Formula; Symmetry; System; Functional; Remark; Result; measured
ScPO4; I-4; -; MACE-MPA-0 (machine-learned potential); -; lowest optical-branch frequency at the BZ center (negative for an imaginary mode) 46.65 cm-1; -
CdZn3SO3; Pm, monoclinic; +0.75% isotropic strain within the (001) plane; PBEsol; -; "energy difference ΔE with respect to the unstrained lattice 0.601 meV atom⁻¹; mean in-plane stress σ_∥ (positive = tensile) 0.848 GPa"; -
ordered Sn0.25Si0.75O2; Immm, orthorhombic; -3% isotropic strain within the (010) plane; MACE-MPA-0 (machine-learned potential); -; volume 8.8 A^3/atom; -
Zr3Ta2Si3; P63/mcm, hexagonal; -; MACE-MPA-0 (machine-learned potential); -; volume 17.8 A^3/atom; -
SnWO5; Pm, monoclinic; +1.2% axial strain in the [001] direction; r²SCAN; doubtful; effective mass of electrons 0.45 m₀; -
Sc2F3Cl3; P-6m2, hexagonal; -; r2SCAN+rVV10; -; volume 15.6 A^3/atom; -
Pb2Pd3As; R-3m, rhombohedral; -; PBE; -; "density ρ 11.22 g cm⁻³; average nearest-neighbour interatomic distance 2.737 Å; cell parameter a 5.886 Å; unit-cell edge length c 11.96 Å; mean distance between the arsenic site and the 6 closest atoms 2.620 Å"; -
ordered Mo0.75W0.25Si2; Immm, orthorhombic; +1.5% isotropic strain within the (010) plane; PBE; -; volume 14.0 A^3/atom; -
AuBiO2; P4mm, tetragonal; -; PBE+D3(BJ); -; volume 15.5 A^3/atom; -
CuGeSeTe; P4/mmm, tetragonal; -; PBEsol; -; Debye temperature from elastic wave velocities 275.6 K; -
alpha-cristobalite-like carbon dioxide; P41212, tetragonal; -; PBEsol; -; "average ε_∞ 3.309; static refractive index n(0) averaged over directions 1.819; double refraction (n_e − n_o) 0.004"; CO2 (solid, Pa-3): refractive index 1.41 (at 589 nm)
ordered GeS0.125Se0.875; Cm, monoclinic; +1.6% isotropic strain within the (001) plane; LDA; -; calculated bandgap 0.85 eV; -
lanthanum lutetium oxide; P21/m, monoclinic; -; PBEsol+D3(BJ); doubtful; hole effective mass (harmonic mean over directions) 2.610 m₀; -
CdCuO2; P3m1, trigonal; +0.8% axial strain in the [0001] direction; LDA; doubtful; "energy difference ΔE with respect to the unstrained lattice 0.268 meV atom⁻¹; axial stress under uniaxial loading (tensile positive) 0.992 GPa"; -
ordered NiGe0.5Si0.5; Pmn21, orthorhombic; -1.2% axial strain in the [100] direction; PBE; -; "distance from nickel to the furthest atom in its first coordination sphere 2.910 Å; strain averaged over the two transverse directions 0.519 %"; -
molybdenum(IV) sulfide; -; freestanding sheet, +1.5% uniaxial strain along the shortest lattice vector; PBEsol; -; valence band maximum below the vacuum level 6.00 eV; -
cadmium(II) sulfide; P63mc, hexagonal; in the CdSe lattice; PBE+D3(BJ); -; lowest optical-branch frequency at the BZ center (negative for an imaginary mode) 45.59 cm-1; -
Y12Co5Bi; Immm; -; PBE; -; maximum atom-resolved spin moment 0.180 Bohr magnetons; -
aluminum nitride; P-6m2, hexagonal; -; RPBE; doubtful: the gap is so narrow that the bands may be crossed or inverted; calculated bandgap 0.10 eV; AlN (2H, P63mc): band gap 6.2 eV (direct)
ordered CoGe0.4Si0.6; P4/mmm, tetragonal; -; LDA; doubtful: it includes the strain energy of another functional's geometry; ΔH_f -0.35 eV per atom; -
MgInAlO4; R3m; -; PBEsol; -; "cell parameter a 3.284 Å; unit-cell edge length c 25.16 Å; density ρ 4.876 g cm⁻³; average nearest-neighbour interatomic distance 1.944 Å; shortest O–neighbor distance in the first coordination shell 1.858 Å; distance from oxygen to the furthest atom in its first coordination sphere 2.178 Å"; -
Sb; P4/mmm; -; LDA; -; near-Fermi-level density of states (DOS, window half-width ≈ 0.4 eV) 0.519 states/eV per atom; -
BaCd; Pm-3m; -; r²SCAN; -; "near-Fermi-level density of states (DOS, window half-width ≈ 0.2 eV) 0.732 states/eV per atom; mean carrier speed at the Fermi energy 6.226 10⁵ m/s"; -
SrCaCd4P4; C2/m, monoclinic; -; r²SCAN; -; mean distance between the phosphorus site and the 7 closest atoms 2.839 Å; -
orthorhombic La-123; -; (001)-plane biaxial strain: +2%, cell clamped out of plane; WC; -; near-Fermi-level density of states (DOS, window half-width ≈ 0.4 eV) 0.548 states/eV per atom; -
hafnium orthosilicate; Cmmm, orthorhombic; (001)-plane biaxial strain: -3%, cell clamped out of plane; PBE; -; calculated bandgap 2.05 eV; unstrained HfSiO4 (amorphous): band gap 6.0 eV
hydrogen sulphide; P42nm, tetragonal; -; r2SCAN+D3(BJ); -; "density ρ 1.324 g cm⁻³; average nearest-neighbour interatomic distance 1.351 Å"; H2S (phase not stated): density 1.12 g/cm³ (187.6 K, solid at melting point)
tungsten carbide; P63mc, hexagonal; in the WN lattice; r²SCAN; -; mean carrier speed at the Fermi energy 3.985 10⁵ m/s; -
Fe2CoPd2; I4mm, tetragonal; -; LDA; -; magnetization M 1.54 μB/atom; -
BaCu3O4; Cmmm, orthorhombic; +3% isotropic strain within the (001) plane; LDA; -; volume 14.5 A^3/atom; unstrained BaCu3O4 (Cmmm): volume 14.80 Å³/atom (diffraction)
AuBNBr; P3m1; -; rev-vdW-DF2; -; ΔH_f 0.66 eV per atom; -
ordered Hf0.5Zr0.5O2; P-4m2, tetragonal; -; CHGNet 0.3.0 (machine-learned potential); without LO-TO splitting; highest phonon wavenumber at q = 0 (without LO–TO splitting) 588 cm-1; -